DFT results

Within r2SCAN, RbPtO6Cl in P312 (remark: doubtful) is found to have a directionally averaged hole effective mass (harmonic mean) of 6.591 mₑ. Within r2SCAN, FrRb2Ag3As2 in R-3m (on the lattice of FrRb2Ag3P2) (remark: without LO-TO splitting) is found to have an ω_max(Γ) of 239 cm^-1. AgTlSiSe4 in #82 was studied in PBEsol, where its ΘD (elastic) equals 190.4 K. Within CHGNet 0.3.0 (machine-learned potential), NaAgAl2S4 in I-4 (+2% biaxial strain in the (001) plane, other dimensions held) (remark: without LO-TO splitting) is found to have an ω_max(Γ) of 309 cm^-1. When Mg0.5Zn0.5O (alloy, P63mc) is measured, the band gap is 4.5 eV (film). Within HSE06, ordered Mg0.5Zn0.5O in #129 (at 8 GPa) is found to have a calculated band gap of 3.98 eV. In the lab, SrZrO3 (Pnma) shows a formation enthalpy of -1767.3 kJ/mol, or -3.6634 eV/atom (298 K). Within PBEsol, SrZrO3 in R-3 is found to have a heat of formation of -3.32 eV/atom. Within PET-OMAD-S (machine-learned potential), Ge5C3 in #160 (on the lattice of Si5C3) (remark: without LO-TO splitting) is found to have an ω_max(Γ) of 1015 cm^-1. dolomite-type SrMgC2O6 was studied in SevenNet-l3i5 (machine-learned potential), where its V/N equals 11.9 Å³/atom. the Ba-Au-Cu-Al compound Ba2AuCuAl6 in #166 was studied in rev-vdW-DF2 (remark: doubtful: it includes the strain energy of another functional's geometry), where its heat of formation equals -0.29 eV/atom. zirconium platinum sulfide (Zr2PtS6) in #164 (+2% uniaxial strain along [1-100]) was studied in MN15, where its calculated band gap equals 2.83 eV. Within TM, A15 Mo3Sn (-1% biaxial strain in the (001) plane) is found to have a V/N of 16.2 Å³/atom. Fe2P2O7 in #12 was studied in PBEsol, where its lowest zone-centre optic mode frequency (negative when imaginary) equals 54.39 cm^-1. Within r2SCAN, Ba3Pd3Zn3AlSi2 in Cm is found to have a V/N of 23.9 Å³/atom. barium strontium magnesium arsenide (BaSrMgAs2) in #36 (at 0.5 GPa) was studied in GLLB-SC, where its calculated band gap equals 2.18 eV. copper silver chloride (Cu3AgCl4) in #121 (-0.8% biaxial strain in the (001) plane) was studied in PBEsol, where its calculated band gap equals 0.39 eV. AlSeCl7 in #1 (at 2 GPa) was studied in HSE06+D3(BJ), where its calculated band gap equals 4.13 eV.